DFT results

## MgCdZn2S4 [P3m1], +1% biaxial strain in the (0001) plane
r²SCAN results
(0001) out-of-plane strain: -0.725 %

## titanium orthosilicate (TiSiO4) [Cmmm, no. 65], biaxially strained by -2.25% in the (010) plane, cell otherwise fixed
PBEsol results
mean NN distance: 1.788 Å
d_min(Ti–first shell): 1.877 Å
largest Ti–ligand distance in the first coordination shell: 1.985 Å

## In8PAs7 [Pm, no. 6]
GFN1-xTB (tight binding) results
remark: without LO-TO splitting
highest-frequency Γ mode without LO–TO splitting: 328 1/cm

## Mo3TaS8 [Imm2, no. 44], uniaxial strain ∥ [001]: -1%
GFN1-xTB (tight binding) results
V/N: 17 Å³ per atom

## CuPt-ordered Ga2PAs
LDA results
length of lattice vector a: 3.885 Å
c lattice constant: 19.05 Å
mass density: 4.908 g/cc
mean NN distance: 2.358 Å

## tetradymite-type Sb2SeTe2 [R-3m, no. 166], biaxially strained by +2% in the (0001) plane, cell otherwise fixed
HSE06 results
remark: doubtful: the step to a band edge, which was taken from another method's bands, may not hold here
calculated electronic band gap: 0.0 eV
experiment: unstrained Sb2SeTe2 (R-3m): band gap = 0.34 eV (296 K, optical transmission)

## NbSc2SrO6 [R32, no. 155]
PBEsol results
formation energy per atom: -3.0 eV/atom

## Mg3As2 [P-3m1], on the lattice of Mg3P2
r²SCAN results
calculated min. direct gap: 2.177 eV
experiment: unstrained Mg3As2 (cubic, Ia-3): band gap = 2.6 eV

## VNbTa2O10 [Pm, no. 6], uniaxial strain ∥ [100]: +2%
MACE-MPA-0 (machine-learned potential) results
energy relative to the unstrained structure: 2.388 meV/atom
tension-positive uniaxial stress: 2.513 GPa

## Mg2Sr2Li2O5 [P-3m1, no. 164]
MACE-MPA-0 (machine-learned potential) results
Hill shear modulus: 54.59 GPa
isotropic Young's modulus in the Voigt–Reuss–Hill (VRH) scheme: 138.5 GPa
elastic stiffness coefficient c11: 157.6 GPa
elastic stiffness coefficient c12: 78.55 GPa
elastic stiffness coefficient c13: 55.87 GPa
elastic stiffness coefficient c33: 204.2 GPa

## wurtzite magnesium telluride [P63mc, no. 186]
PBE results
lowest optical-branch frequency at the BZ center (negative for an imaginary mode): 39.38 1/cm
relative permittivity ε_r (electronic contribution, averaged over directions): 5.480
long-wavelength refractive index n_∞ averaged over polarisation directions: 2.341
linear birefringence (e-ray index minus o-ray index): 0.024

## SnSiO4 [P2, no. 3]
MACE-MPA-0 (machine-learned potential) results
remark: without LO-TO splitting
highest-frequency Γ mode without LO–TO splitting: 1002 1/cm

## NaFeO2 [C2/m], -1% biaxial strain in the (001) plane
r²SCAN results
calculated electronic band gap: 0.8 eV

## rock-salt scandium nitride, ε = +2.4% along [110], all other strain components zero
PET-MAD-S 1.6 (machine-learned potential) results
remark: without LO-TO splitting
highest-frequency Γ mode without LO–TO splitting: 366 1/cm
experiment: ScN (Fm-3m): highest zone-centre phonon = 340.7 cm⁻¹ (film, spectroscopic ellipsometry)

## LuSi2TaO8 [I-4]
PBEsol results
remark: doubtful: the k-points may have missed a band edge, or a crossing of bands
electron band mass: 3.75 m_e

## Au4Cr [I4/m, no. 87], ferromagnetic configuration
PBEsol results
remark: doubtful: it includes the strain energy of another functional's geometry
formation energy per atom: 0.1 eV/atom

## Al3Cu4 [C2/m, no. 12], under biaxial strain of -1% in the (001) plane
r²SCAN results
length of lattice vector a: 8.404 Å
b lattice parameter: 2.711 Å
c lattice constant: 7.831 Å
mass density: 6.255 g/cc
mean NN distance: 2.519 Å
d_min(Cu–first shell): 2.482 Å
experiment: unstrained Al3Cu4 (ζ): density = 5.6 g/cm³

## FePtNi6 [P4/mmm], +1.5% uniaxial strain along [001], other dimensions held
PBE results
mean NN distance: 2.519 Å
d_min(Fe–first shell): 2.508 Å
largest Fe–ligand distance in the first coordination shell: 2.550 Å

## AsBiSe2Te [R3m]
r²SCAN+D3(BJ) results
electron band mass: 0.38 m_e

## MoWS4 [P-6m2, no. 187], uniaxial strain ∥ [1-100]: +1%
GFN1-xTB (tight binding) results
remark: doubtful: it relaxed to a cell whose proportions differ from the given one's by over 8%
energy relative to the unstrained structure: 0.888 meV/atom
tension-positive uniaxial stress: 1.620 GPa

## ZrLi4S3O [Cmc21, no. 36], uniaxial strain ∥ [100]: -0.8%
r²SCAN results
calculated electronic band gap: 3.0 eV

## ZnCs3Cl5 [I4/mcm, no. 140], uniaxial strain ∥ [110]: +1.5%
MACE-MPA-0+D3(BJ) (machine-learned potential) results
V/N: 35 Å³ per atom
experiment: unstrained ZnCs3Cl5 (I4/mcm): volume = 34.39 Å³/atom (292 K, diffraction)

## CdCaSSe [Pmm2, no. 25]
PBE results
bulk modulus B: 41 GPa

## BiTl [P4/mmm, no. 123]
PBE+D3(BJ) results
mass density: 11.24 g/cc
mean NN distance: 3.397 Å
length of lattice vector a: 3.397 Å
c lattice constant: 5.293 Å
⟨d_NN⟩ (Tl site, 8-fold coordination): 3.486 Å

## barium aluminum tantalate (Ba2AlTaO6) [Fm-3m, no. 225]
r²SCAN results
remark: doubtful
m_h* (harmonic average over directions): 1.215 m_e

## NiTi5Ge3Si3 [Imm2, no. 44]
LDA results
mean density of states in a window of roughly ±0.4 eV centred on E_F: 0.712 states/eV per atom

## LiAgCl2 [R-3m, no. 166]
PBE+D2 results
calculated electronic band gap: 2.6 eV

## SnSi4Ge5 [Cm, no. 8], uniaxial strain ∥ [001]: +1.5%
PBE results
length of lattice vector a: 13.41 Å
b lattice parameter: 4.028 Å
c lattice constant: 10.04 Å
mass density: 4.193 g/cc
mean NN distance: 2.450 Å
d_min(Si–first shell): 2.413 Å

## TiSeTe, sheet
PBE results
mean NN distance: 2.649 Å
vertical height h between the lowest and highest atoms: 3.384 Å
length of lattice vector a: 3.622 Å
⟨d_NN⟩ (Ti site, 6-fold coordination): 2.695 Å

## AlGaIn4As6 [P3m1, no. 156]
PET-OMAD-S (machine-learned potential) results
V/N: 26 Å³ per atom

## AlInCu2O4 [P-3m1, no. 164], in the unit cell of Cu2InGaO4
PBE results
elastic stiffness coefficient c33: 347.3 GPa
elastic stiffness coefficient c44: 28.93 GPa
Poisson's ratio (Voigt–Reuss–Hill average): 0.332
longitudinal sound velocity v_l (polycrystalline): 5.634 km/s
polycrystalline transverse sound velocity: 2.825 km/s
elastic Debye temperature θ_D: 402.7 K

## Al2AsN [Cm, no. 8], under biaxial strain of +1% in the (010) plane
SevenNet-l3i5 (machine-learned potential) results
V/N: 16 Å³ per atom